Computed values

PET-MAD-S 1.6 (machine-learned potential) gives Ti₆Ge₂Si [P6̄2m] a heat of formation of -0.71 eV/atom.
HSE06+D3 predicts that CF5NS2 [P-1] (+2% biaxial strain in the (100) plane) (remark: doubtful) has a harmonic average of the effective mass of holes over crystal directions of 6.979 m0.
TM gives TlSe-type GaInTe₂ (+2% uniaxial deformation along [100]) a volume per atom of 28.5 Å^3/atom.
In experiments on TaSrO3 (Pm-3m), a = 4.05 Å (film, 74 nm, FFT of cross-sectional TEM image). r2SCAN gives cubic TaSrO₃ a unit-cell edge length a of 4.032 Å, a calculated density of 8.022 g/cm³, an average nearest-neighbour interatomic distance of 2.183 Å, a shortest Ta–neighbor distance in the first coordination shell of 2.016 Å and a longest Ta bond length in the first coordination shell of 2.016 Å.
r2SCAN predicts that Sc₄AsS₄ [C2/m] has a D(E) averaged from about 0.2 eV below to about 0.2 eV above EF of 0.260 states/eV per atom, an arithmetic mean of the Voigt and Reuss shear moduli of 51.44 GPa, a Young's modulus E in the Hill approximation of 125.3 GPa, a Poisson's ratio (Voigt–Reuss–Hill average) of 0.217, a longitudinal sound speed in the polycrystalline material of 6.418 km s⁻¹ and an isotropic aggregate VS of 3.856 km s⁻¹.
RPA@r2SCAN gives AsS₂ [Pa3̄] (remark: doubtful: it includes the strain energy of another functional's geometry) a relative total energy (C2/m phase taken as zero) of 333.4 meV atom⁻¹.
optB88-vdW predicts that C₁₆H₄F₆P₂Se₂ [P1̄] (external pressure of 1.5 GPa) has a harmonic average of the effective mass of holes over crystal directions of 2.053 m0.
HSEsol predicts that TaGeW₂Si₂ [Amm2] has a volume per atom of 14.7 Å^3/atom.